DFT results

CsBaCoF6 in F-43m by r²SCAN+U → crystallographic density D_x 5.04 g/cm3, energy relative to competing phases 36 meV/atom
Pd3AgBi in No. 11 by DFT (r2SCAN) → crystallographic density D_x 12.20 g/cm3, energy relative to competing phases 24 meV/atom, cohesive energy E_c 3.67 eV atom⁻¹, DOS(E_F) 0.43 per eV per atom
ZnAu2SnSe4 in I-4 by hybrid DFT (HSE06) → net magnetization 0.00 Bohr magnetons per atom
Ag2GaAlTe4 in No. 82 by hybrid DFT (HSE06) → highest Γ-point phonon frequency without LO–TO splitting (HSE06) 305 1/cm, HSE06 Raman efficiency of the most intense line between 150 and 450 cm⁻¹ 44.8 10⁻⁹ per cm and steradian, total Raman scattering efficiency in the 150–450 cm⁻¹ range (HSE06, LO modes excluded) 91.3 10⁻⁹ per cm and steradian, area of the dominant Raman band in the 150–450 cm⁻¹ window normalised to the whole-spectrum area, from the HSE06 hybrid functional 1 %, HSE06 frequency of the most intense Raman mode in the 150–450 cm⁻¹ range 200 1/cm
Ba2TiS4 in No. 62 by DFT (r2SCAN) → formation energy per atom -2.12 eV atom⁻¹
Sc2GeSe4 in No. 12, (100)-oriented surface by r²SCAN+rVV10 → ionization potential (IP) 5.12 eV
Tb3Tm in I4/mmm by r²SCAN with the coupling to phonons → electronic specific heat coefficient γ calculated with r2SCAN 22.22 mJ/(mol K²)
Lu2ZrO5 in No. 63 by DD-r²SCANH with spin-orbit coupling → energy by which the lowest direct gap exceeds the band gap with the DD-r2SCANH functional 0.16 eV
LuAlO3 perovskite by r²SCAN with independent particles and HSE06's gap → Abbe no. 64.8, polarization anisotropy of the absorption onset 0.04 eV, ion-clamped dielectric constant within the independent-particle approximation (IPA) 3.69, theoretical maximum solar cell efficiency for a film 500 nm thick 0.0 %, linear absorption coefficient at a wavelength of 589 nm 0.00 per μm
MgZn3O4 in Cm by r²SCANh, of the electrons alone, at long wavelengths → birefringence 0.016, real part of the refractive index 1.886
Ti4Co7Si6 in No. 229 by phonons alone in r²SCAN, at 300 K → electron mean free path λ at room temperature (r2SCAN) 2.1 nm
CdGeP2 chalcopyrite, temperature: 300 by hybrid DFT (HSE06) → lattice thermal conductivity (LTC) along the highest-LTC direction, HSE06-BTE, 300 K 15.59 W/m-K, isotopically pure mean κ_L at room temperature (HSE06, BTE) 16.15 W/m-K, relative weight of the four-phonon channel in the scattering of phonons that carry heat, from HSE06-based Boltzmann transport at room temperature 10.4 %, phonon mean-free-path at a normalised accumulated thermal conductivity of 0.5 at room temperature (Peierls–Boltzmann equation, HSE06) 391.5 nm, lattice contribution to the a-axis thermal conductivity at room temperature (HSE06 + BTE) 15.59 W/m-K, κ_ph,b (300 K, HSE06 BTE) 15.59 W/m-K [measured: thermal conductivity 0.11 W/(cm K) (polycrystal, 298.2 K, n-type, stoichiometric)]
SrIn12O19 in No. 194 by the Bethe-Salpeter equation (on r²SCAN's bands) → BSE binding energy of the lowest singlet exciton 0.171 eV, energy difference ΔE between the first non-dark singlet state and the lowest singlet state 99 meV
stannite CuZn2GaSe4 in I-42m by DD-r²SCANH with spin-orbit coupling → calculated energy gap 1.85 eV
YAgBi2 in No. 129 by DFT (r2SCAN) → atomic volume 26.4 Å³/atom
Dy3SnC in Pm-3m by DFT (r2SCAN) → crystallographic density D_x 8.88 g/cm3, energy relative to competing phases -113 meV/atom, DOS(E_F) 0.40 per eV per atom
La2Ti2O7 in Cmc21 by r²SCAN+rVV10 → formation energy per atom -3.69 eV atom⁻¹
LaInS3 in No. 62, temperature: 300 by Boltzmann equation in r²SCAN+rVV10 → direction-averaged lattice thermal conductivity κ_L at room temperature from dispersion-corrected r2SCAN 2.2 W/m-K, lowest principal lattice thermal conductivity at room temperature from the phonon Boltzmann equation with r2SCAN force constants 1.90 W/m-K, κ_L,max/κ_L,min at room temperature (r2SCAN, BTE) 1.42, mean relative phonon linewidth at room temperature (BTE, r2SCAN) 2.85 %, fractional contribution of intermode tunnelling to κ_ph at room temperature from the phonon Boltzmann equation in r2SCAN 11.89 %
Gd2InSbO7 in No. 74 by hybrid DFT (HSE06) → calculated energy gap 3.95 eV [measured: Gd2InSbO7 (cubic pyrochlore, Fd-3m): band gap 2.9 eV (powder, UV-visible absorption)]
BiNbO4 in Pnna by HSE06+D3 → net magnetization 0.00 Bohr magnetons per atom
wurtz-stannite Li2CdGeS4 by r²SCAN+rVV10 → rigidity modulus 18 GPa, elastic modulus 47 GPa
HgGeN2 in No. 33 by strained cells' stresses (r²SCAN) → P-wave modulus M as provided to AMSET 249 GPa
CsAlF4 in P-62m by r²SCAN+rVV10 → atomic volume 15.6 Å³/atom [measured: volume 16.12 Å³/atom (diffraction)]
PbMn2O6 in No. 162 by DFT (r2SCAN) → net magnetization 0.00 Bohr magnetons per atom